Computed values

Within PET-MAD-S 1.6 (machine-learned potential), H2 In1 O5 P1 in No. 2 is found to have a mean atomic volume of 10.3 Å³ per atom. In experiments on it, the volume is 10.28 Å³/atom (diffraction).
Within r²SCAN+rVV10, Cr4 Fe1 Nb5(101) surface in No. 123 (6.0 Å thick layer) is found to have an electronic density of states near the Fermi level (within about 0.2 eV) of 0.894 states/eV per atom, a spin polarization P close to the Fermi level of -6.50 % and a highest spin moment of any atom of 3.625 Bohr magnetons.
Sb6 Se5 Sn3 Te7 in No. 1 was studied in r²SCAN+rVV10, where its formation enthalpy equals -0.23 eV atom⁻¹.
A sheet of AuHS in Aem2 (2 layers) was studied in HSE06+D3, where its calculated band gap equals 2.96 eV.
Within OFR2, Ag4 Cu2 Fe1 Pd2 in No. 8 is found to have a total magnetic moment per atom of 0.38 μB/atom.
Within HSEsol, a (100)-oriented slab of Al1 Ca1 Ga1 Zn2 (approximately 10 Å in thickness, {100}-oriented with respect to the parent tetragonal axes) is found to have a calculated band gap of 0.00 eV.
Al3 Cu3 Ti2 in No. 47 was studied in DFT (r2SCAN), where its lattice parameter along the a axis equals 3.840 angstrom, its b-axis lattice constant equals 3.914 angstrom and its lattice constant c equals 7.509 angstrom.
Within MACE-MPA-0 (machine-learned potential), Ca1 O2 Sr1 in No. 141 is found to have a mean atomic volume of 15.9 Å³ per atom.
Within DFT (LDA), a neutral Mn-on-Al antisite in YMn2Al2C in P4/mmm (24-atom cell) is found to have an electronic density of states near the Fermi level (within about 0.4 eV) of 0.677 states/eV per atom, a spin polarization P close to the Fermi level of -9.09 %, a total spin moment m$_{s}$ of the cell of 10.04 Bohr magnetons and a highest spin moment of any atom of 3.027 Bohr magnetons.
Within hybrid DFT (HSE06), a neutral Rb-on-Ag antisite in Cs3RbAg2P2 in Pm (32-atom cell) is found to have a calculated largest eigenvalue gap in the neighborhood of the Fermi level of 1.388 eV and a calculated gap between the highest occupied and lowest unoccupied levels of 1.388 eV.
A (0001)-oriented slab of Mo2 Ta5 (film thickness ~13 Å, {111}-oriented with respect to the parent cubic axes) was studied in hybrid DFT (HSE06), where its workfunction equals 3.61 eV.
Within DFT (r2SCAN), LaLuO3 in Pnma is found to have a lattice parameter along the a axis of 6.009 angstrom, a b-axis lattice constant of 8.372 angstrom and a lattice constant c of 5.818 angstrom.
Within PET-OMat-S (machine-learned potential), the neutral point defect $\mathrm{V_{Mn}}$ in Mg2 Mn1 Ni3 in No. 194 (36-atom supercell, referenced to the pure elements) is found to have an energy of formation of 1.43 eV.
Within DFT-PBEsol, the point defect $\mathrm{Co_{Ni}}$ in As1 Ge1 Ni1 Zr1 in No. 129 (1-in-8 replacement) is found to have an energy of substitution of 0.14 eV.
Within PET-OMAD-S (machine-learned potential), I5 K3 Na2 in No. 71 is found to have a formation enthalpy of -1.49 eV atom⁻¹.
Within DFT-PBEsol, the point defect $\mathrm{Rh_{Ir}}$ in Ca4 Ir1 O6 in No. 167 (1-in-4 replacement) is found to have a calculated largest eigenvalue gap in the neighborhood of the Fermi level of 2.111 eV and a calculated gap between the highest occupied and lowest unoccupied levels of 0.000 eV.
The (100) surface of MgYAl4 in Immm (8.9 Å film) was studied in r²SCAN+rVV10, where its surface energy γ equals 1.29 J/m².
Within hybrid DFT (HSE06), Cu2 Se2 Si1 Te2 Zn1 in No. 5 is found to have a formation enthalpy of -0.42 eV atom⁻¹.
A two-dimensional structure of Ge1 S4 Se4 Sn3 in No. 6 (1 monolayer) was studied in PET-OMat-S+D3(BJ) (machine-learned potential), where its cleavage energy equals 0.33 J/m².
Within hybrid DFT (HSE06), N2 O1 Ta1 Y1(110) surface in No. 26 (12.5 Å thick layer) is found to have a calculated direct gap E$_{g}$,dir of 3.545 eV. Experimentally, bulk N2 O1 Ta1 Y1 (alloy, Pnma) has a band gap of 2.1 eV (diffuse reflectance).
Al1 As1 Ga4 P4(100) surface in No. 119 (7.8 Å thick layer) was studied in HSE12, where its calculated band gap equals 2.07 eV.
As1 Ni5 Zn2(100) surface in No. 139 (5.4 Å thick layer) was studied in DFT (LDA) (remark: doubtful: it includes the strain energy of another functional's geometry), where its surface energy γ equals 2.12 J/m².
Within r²SCAN+rVV10, the point defect $\mathrm{Co_{In}}$ in TlSe-type InGaTe$_{2}$ (1-in-8 replacement) (remark: doubtful: the cell's symmetry or starting geometry may have kept it from a lower structure) is found to have an energy of substitution of 3.00 eV.
The point defect $\mathrm{Mg_{In}}$ (site 2 of 5) in As3 Ga1 In5 P3 in No. 6 (1-in-10 replacement) was studied in DFT-PBEsol, where its calculated gap between the highest occupied and lowest unoccupied levels equals 0.000 eV.